| Compound | Space group | System | experiment | Method | Remark | Result |
|---|---|---|---|---|---|---|
| Ca4BiTe2Br | I4/mmm | - | - | r2SCAN | - | calculated Eg (direct) 1.447 eV |
| GeSiO4 | Cmmm | with the lattice vectors of SnSiO4 | - | r2SCAN | - | avg. NN distance rNN 1.888 Å; mean bond length between the Ge site and its 6 nearest neighbours 1.971 Å |
| MgCdZnS3 | R3m | +2% [11-20] uniaxial strain | - | optB88-vdW | - | calculated Eg (direct) 1.602 eV |
| NiAl | P6/mmm | - | - | EAM (force field) | - | lowest optical-branch frequency at the BZ center (negative for an imaginary mode) -151.5 cm⁻¹ |
| LaAsO4 | I41/amd | - | - | HSE06 | - | lowest optical-branch frequency at the BZ center (negative for an imaginary mode) 100.2 cm⁻¹ |
| NiCu2In | P4/mmm | - | - | HSE06 | doubtful: it includes the strain energy of another functional's geometry | formation enthalpy -0.07 eV atom⁻¹ |
| Cs2NaGaI4 | P2/m | - | - | HSE03 | - | mean atomic volume 46.4 A^3/atom |
| cubic BaCl2 | - | - | - | PET-MAD-S 1.6 (machine-learned potential) | - | directionally averaged lattice thermal conductivity κL at 300 K 3.236 W m-1 K-1; average κL at 300 K (isotopically pure) 3.268 W m-1 K-1 |
| ReWSe2Te2 | P3m1 | - | - | HSE06 | - | net magnetic moment μ 0.17 μ_B/atom |
| Ga5NAs4 | I-4 | - | - | GFN1-xTB (tight binding) | - | lowest optical-branch frequency at the BZ center (negative for an imaginary mode) 74.65 cm⁻¹ |
| Mg3Cd5S8 | R3m | - | - | HSE06 | - | calculated energy gap 2.66 eV |
| Al2Nb4MoW5 | Cm | - | - | PBEsol | - | density ρ 12.42 g/cm3; avg. NN distance rNN 2.724 Å; a 8.790 Å; cell parameter along the b axis 6.584 Å; unit-cell edge length c 7.017 Å; β (conventional cell) 108.4 ° |
| Cu2AlGa3O8 | R-3m | - | - | MACE-MPA-0 (machine-learned potential) | - | bulk elastic modulus 152 GPa |
| Ag4Au2TaNbS8 | P-4m2 | - | - | mTASK | - | calculated energy gap 2.07 eV |
| CaO | - | - | band gap = 7.0 eV | DSH | - | calculated energy gap 6.95 eV |
| K5CuO2Te | P4/mmm | - | - | PBEsol | doubtful | orientationally averaged effective hole mass (harmonic average) 2.699 m₀ |